First-principles data

crystal & space group & system & theory & volume [Å3/atom] & measured \\
\hline
In$_3$AlAs$_4$ & P3m1, No. 156 & - & PET-OMAD-S (machine-learned potential) & 26.9 & - \\
La$_2$IrPd & Amm2, No. 38 & - & PET-OMat-S (machine-learned potential) & 24.9 & - \\
Zn$_4$SSe$_2$Te & Pmm2, No. 25 & - & Stillinger-Weber (force field) & 23.6 & - \\
Zn$_2$SnTe$_2$Se$_2$ & P2, No. 3 & - & DFT-r2SCAN & 29.0 & - \\
L10 NiFe & - & (110)-plane biaxial strain: +0.5% & vdW-DF2 & 12.1 & unstrained NiFe (P4/mmm): volume = 11.49 Å³/atom (diffraction) \\
CsGe2KPd & P-6m2 & +1% biaxial strain in the (10-10) plane & DFT-r2SCAN & 43.0 & - \\
3R-MoS$_2$ & R3m, No. 160 & external pressure of 4 GPa & r²SCAN+D3(BJ) & 16.7 & MoS2 (R3m) at ambient pressure: volume = 17.73 Å³/atom (diffraction) \\
BaAsF & Cmcm, No. 63 & (001)-plane biaxial strain: -2% & DFT-PBEsol & 22.4 & - \\
Ag$_2$SiTe$_3$ & Cmc2$_1$, No. 36 & - & DFT (LDA) & 29.0 & - \\
cubic perovskite BaZrS$_3$ & - & - & WC & 24.6 & - \\
BaAg$_2$TiF$_8$ & P2/m, No. 10 & - & r²SCAN+rVV10 & 15.2 & - \\
InGa$_3$N$_3$As & Cm, No. 8 & - & HISS & 14.6 & - \\